Computed values

Task: estimate the r2SCAN+rVV10 result for tetragonal Fe$_{2}$Sb (space group #129).
Answer: density of states N(E) averaged over approximately E$_{F}$ ± 0.4 eV 0.479 states/eV per atom, spin polarisation of the electronic states near the Fermi level -27.40 % and highest spin moment of any atom 2.898 Bohr magnetons

Task: estimate the MEAM (force field) result for orthorhombic Co$_{4}$Ni (space group #71).
Answer: G$_{H}$ 88.57 GPa, Hill-averaged Young's modulus 231.6 GPa, isotropic Poisson ratio (VRH) 0.307, speed of sound (longitudinal, polycrystalline) 5.993 km s⁻¹, S-wave velocity of the polycrystalline material 3.160 km s⁻¹ and Debye temperature (elastic) 472.6 K

Task: estimate the r2SCAN result for tetragonal Br$_{3}$ClF$_{4}$K$_{2}$Ti$_{2}$ (space group #107) (remark: doubtful: the run may have ended in a false, metastable or unconverged electronic or spin state).
Answer: density of states N(E) averaged over approximately E$_{F}$ ± 0.4 eV 0.370 states/eV per atom and highest zone-center phonon frequency of the computed cell 658.7 cm⁻¹

Task: estimate the r2SCAN+D3(BJ) result for tetragonal O$_{2}$Si (space group #122) (uniaxial [110] strain of +3%, laterally clamped).
Answer: static k value 3.8
Experiment gives unstrained O2Si (amorphous, quartz glass) a static permittivity of 3.8.

Task: estimate the PBEsol result for rhombohedral Al$_{3}$As$_{3}$Ga$_{2}$P$_{2}$ (space group #160).
Answer: calculated smallest valence-to-conduction band gap at the same k-point 1.226 eV

Q: What does PBEsol give for monoclinic NaSbSe$_{3}$ (space group #12) (remark: without LO-TO splitting)?
A: The highest optical phonon frequency at Γ is 246 cm⁻¹.

Task: estimate the r2SCAN result for orthorhombic MgPbSnTe$_{3}$ (space group #44) (remark: without LO-TO splitting).
Answer: highest optical phonon frequency at Γ 179 cm⁻¹

Task: estimate the PET-MAD-S 1.6+D3(BJ) (machine-learned potential) result for tetragonal AgAlTe$_{4}$Zn$_{2}$ (space group #121) (under an applied pressure of 1.5 GPa) (remark: without LO-TO splitting).
Answer: highest optical phonon frequency at Γ 325 cm⁻¹

Task: estimate the MACE-MPA-0 (machine-learned potential) result for trigonal C$_{2}$N$_{4}$V$_{3}$Zr$_{3}$ (space group #156).
Answer: G$_{H}$ 121.0 GPa, Hill-averaged Young's modulus 311.5 GPa, elastic tensor component C$_{11}$ 388.0 GPa, elastic tensor component C$_{12}$ 156.6 GPa, elastic tensor component C$_{13}$ 178.4 GPa and elastic tensor component C$_{33}$ 390.5 GPa

Task: estimate the r2SCAN result for β-Sn (space group #141) (+3% [110] uniaxial strain).
Answer: mean atomic volume 27.9 Å³ per atom
In experiments on unstrained Sn (I41/amd), the volume is 27.06 Å³/atom (298 K, diffraction).

Task: estimate the HSE06 result for hexagonal Cu$_{3}$O (space group #182).
Answer: mean atomic volume 11.4 Å³ per atom

Q: What does PBEsol give for orthorhombic Al$_{3}$AsPSb (space group #21) (uniaxial [010] strain of -3%, laterally clamped)?
A: The elastic strain energy is 6.972 meV/atom and the uniaxial stress (tension positive) is -3.059 GPa.

Q: What does LDA give for tetragonal GeSiSn$_{2}$ (space group #122)?
A: The mean atomic volume is 26.5 Å³ per atom.

Task: estimate the PET-OMat-S (machine-learned potential) result for cubic GaPd (space group #221) (remark: without LO-TO splitting).
Answer: highest optical phonon frequency at Γ 141 cm⁻¹

Q: What does DD-RSH-CAM give for orthorhombic LuN$_{2}$OTa (space group #26) (at the lattice parameters of LaTaN$_{2}$O)?
A: The calculated bandgap energy is 2.66 eV.

Task: estimate the PBEsol result for tetragonal AsB$_{2}$P (space group #115) (sheared by +1.5% between the [100] and [001] axes) (remark: without LO-TO splitting).
Answer: highest optical phonon frequency at Γ 765 cm⁻¹

Q: What does PBEsol give for hexagonal Be$_{5}$Hf (space group #191)?
A: The mean atomic volume is 10.0 Å³ per atom.

Task: estimate the r2SCAN-L result for hexagonal C$_{2}$SiTa$_{2}$Zr (space group #186) (at the lattice parameters of ZrTa$_{2}$AlC$_{2}$).
Answer: density of states N(E) averaged over approximately E$_{F}$ ± 0.4 eV 0.387 states/eV per atom

Q: What does r2SCAN give for tetragonal AuGeIn$_{2}$Sr (space group #107) (-0.5% [110] uniaxial strain)?
A: The calculated bandgap energy is 0.00 eV.

Q: What does r2SCAN give for Cl6 Cs2 Fr1 I3 (space group #12)?
A: The min. optical phonon freq. at Γ (imag. as negative) is 33.01 cm⁻¹, the one-third of the trace of the high-frequency dielectric tensor is 3.219 and the n$_{∞}$ (orientational average) is 1.794.

Q: What does r2SCAN+D3(BJ) give for monoclinic PtS$_{2}$SnTe$_{2}$ (space group #10) (uniaxial [100] strain of -3.6%, laterally clamped)?
A: The min. optical phonon freq. at Γ (imag. as negative) is 82.93 cm⁻¹.

Task: estimate the PBEsol result for trigonal BiCdI$_{6}$Rb (space group #149) (under an applied pressure of 4.5 GPa).
Answer: calculated bandgap energy 2.41 eV

Q: What does LDA give for hexagonal In$_{2}$O$_{3}$ (space group #194) (under an applied pressure of 4 GPa) (remark: without LO-TO splitting)?
A: The highest optical phonon frequency at Γ is 642 cm⁻¹.
In the lab, In2O3 (cubic bixbyite, Ia-3) at ambient pressure shows a highest zone-centre phonon of 636.2 cm⁻¹ (single crystal, 10 K, Raman spectroscopy).

Task: estimate the r2SCAN result for orthorhombic BCRu$_{4}$Sc$_{2}$Si$_{2}$ (space group #38).
Answer: min. optical phonon freq. at Γ (imag. as negative) 64.57 cm⁻¹